DFT results

Formula  Symmetry  Case  Method  Remark  Result  expt.
NaHSeO4  I-4  -  GGA-PBEsol  -  E_f -0.83 eV atom⁻¹  NaHSeO4 (phase not stated): formation enthalpy = -821.4 kJ/mol (298 K)
MnCu4In  F-43m  +3% uniaxial deformation along [110], cell otherwise fixed  SCAN+rVV10  -  magnetic moment per atom 0.70 Bohr magnetons per atom  -
Nb4C2SeSTe2  Cm  biaxial ε_∥ = +1.5%, (100) plane  r²SCAN  -  density of states within about 0.2 eV of the Fermi energy 0.180 states/eV per atom  -
CaMg2Bi2  P-3m1  -  r²SCAN  -  directionally averaged lattice thermal conductivity κ_L at 300 K 4.687 W m⁻¹ K⁻¹; κ_L perpendicular to c at 300 K 4.708 W m⁻¹ K⁻¹; phonon thermal conductivity along the c-axis at 300 K 4.644 W m⁻¹ K⁻¹; Tr(κ_L)/3 at 300 K with zero isotopic mass variance 4.715 W m⁻¹ K⁻¹  thermal conductivity = 2.9 W/(m K) (polycrystal, 302 K, less the electrons' part)
alpha-Zr2N2S  -  -0.8% axial strain in the [0001] direction  r²SCAN  -  a 3.626 Å; lattice parameter c 6.387 Å; mass per unit volume 5.538 g/cm³; mean distance to the closest neighbouring atom 2.276 Å; shortest bond length from Zr to its first coordination sphere 2.140 Å; longest Zr bond length in the first coordination shell 2.166 Å  unstrained Zr2N2S (P-3m1): a = 3.605, c = 6.412 Å (diffraction)
Ca2PF  Pmmn  -  r²SCAN+D4  -  low-frequency dielectric constant 12.9  -
NaGeO6I  P312  under biaxial strain of -3% in the (0001) plane, other dimensions fixed  HSE  without LO-TO splitting  ω_max(Γ) 770 cm^-1  -
Ti4S2Se5Te  P3m1  -  rVV10  -  density of states within about 0.4 eV of the Fermi energy 0.455 states/eV per atom  -
ZnSb2S  R3m  -  B3LYP  -  theoretical bandgap 1.47 eV  -
V3Mo2  R-3m  -2.25% axial strain in the [0001] direction  HSE  -  theoretical bandgap 0.00 eV  -
CdZn2HgSeTe3  Cm  -  Stillinger-Weber (force field)  -  lowest zone-centre optic mode frequency (negative when imaginary) 62.59 cm^-1  -
Au3In  Pmmn  biaxial ε_∥ = +0.75%, (001) plane  HSE  -  density of states within about 0.2 eV of the Fermi energy 0.271 states/eV per atom; average in-plane stress (tensile positive) 1.080 GPa  -
Na2SrSiO4  I-42m  -  GGA-PBEsol  -  electron band mass 0.42 mₑ  -
Ni3Si  I4/mmm  -  GGA-PBEsol  -  E_f -0.48 eV atom⁻¹  Ni3Si (Pm-3m): formation enthalpy = -149 kJ/mol (298 K)
Pt4Cu  I4/mmm  -  AM05  -  mean atomic volume 14.2 Å^3/atom  -
AgAs2F12  P-1  -  rVV10  -  mean atomic volume 13.4 Å^3/atom  -